Calculated properties

GGA-PBEsol gives tantalum substituting for titanium (11-fold site) in Ti$_{2}$As (P31m) (1-in-18 replacement) a substitution energy of 0.83 eV.
HSE12s gives the (001) facet of TiNb$_{4}$C$_{4}$ (I4/m) (6.7 Å thick film) a calculated VBM–CBM gap of 0.00 eV.
MACE-MPA-0 (machine-learned potential) gives a neutral Au vacancy in TiNi4Au (F-43m) (24-atom cell, from the pure elements) a formation energy E$_{f}$ of 2.23 eV.
r²SCAN predicts that Sb substituting for Te (site 3 of 3) in Cd5HgTe6 (P1) (1 in 18) has an a-axis length of 6.543 angstrom, a b lattice parameter of 8.014 angstrom, a cell parameter along the c axis of 9.275 angstrom, an average bond length at the dopant site (4 nearest neighbors) of 2.755 angstrom and a change in cell volume per atom of -0.276 %.
GAM gives the point defect Zn(Hg) in stannite-type Cu₂HgSnTe₄ (substitution level 1/4) (remark: doubtful: it includes the strain energy of another functional's geometry) a substitution energy of -0.48 eV.
rMS-RPBEl predicts that SrMg2P2O8 (P-3) (remark: doubtful) has a hole conductivity effective mass (directional harmonic mean) of 4.940 m_0.
LDA predicts that a free-standing 2D crystal of Cu$_{2}$SnBr$_{6}$ (R$\bar{3}$) (4 layers thick) has an E$_{vac}$ − E$_{CBM}$ of 5.74 eV.
MS-PBEl predicts that a neutral calcium interstitial in CaInVF$_{6}$ (P312) (supercell size: 27 atoms) has a net μ$_{spin}$ per cell of 8 μB and a highest spin moment of any atom of 2.579 μB.
r2SCAN+SOC predicts that RhCu$_{4}$Ag$_{4}$ (I4/mmm) has a calculated VBM–CBM gap of 0.00 eV.
r²SCAN gives the (010) facet of ordered Cd$_{0.6}$Zn$_{0.4}$Te (Cm) (8.9 Å thick film) an E$_{vac}$ − E$_{CBM}$ of 3.52 eV.
GGA-PBEsol predicts that Ra$_{2}$Na$_{3}$AgSi$_{2}$S$_{8}$ (P2) has a ρ of 4.051 g cm⁻³, an average distance from each atom to its closest neighbor of 2.416 angstrom, an a-axis length of 6.946 angstrom, a b lattice parameter of 7.997 angstrom, a cell parameter along the c axis of 6.949 angstrom and an angle between the a and c axes of the conventional cell of 90.50 deg.
SevenNet-l3i5 (machine-learned potential) predicts that a neutral zinc interstitial in YCo$_{2}$Zn (R3m) (32 atoms per supercell, pure elements as reference) has a formation energy E$_{f}$ of 0.78 eV.
LDA gives Ti$_{2}$V$_{2}$GeSi (P4mm) an electronic DOS in a window of about ±0.4 eV centered on the Fermi energy of 0.602 states/eV per atom.
Experiment gives bulk SrAlSiH (P3m1) a band gap of 0.63 eV (powder, optical absorption). HSE gives the (11$\bar{2}$0) facet of SrAlSiH (P3m1) (8.4 Å thick film) a calculated VBM–CBM gap of 1.14 eV.
HSE gives the (110) facet of ordered CdSe$_{0.5}$Te$_{0.5}$ (I$\bar{4}$2d) (6.7 Å thick film) a calculated min. direct gap of 2.246 eV.
LDA gives Sb3Se4 (R-3m) (remark: without LO-TO splitting) a highest-frequency Γ mode without LO–TO splitting of 175 1/cm.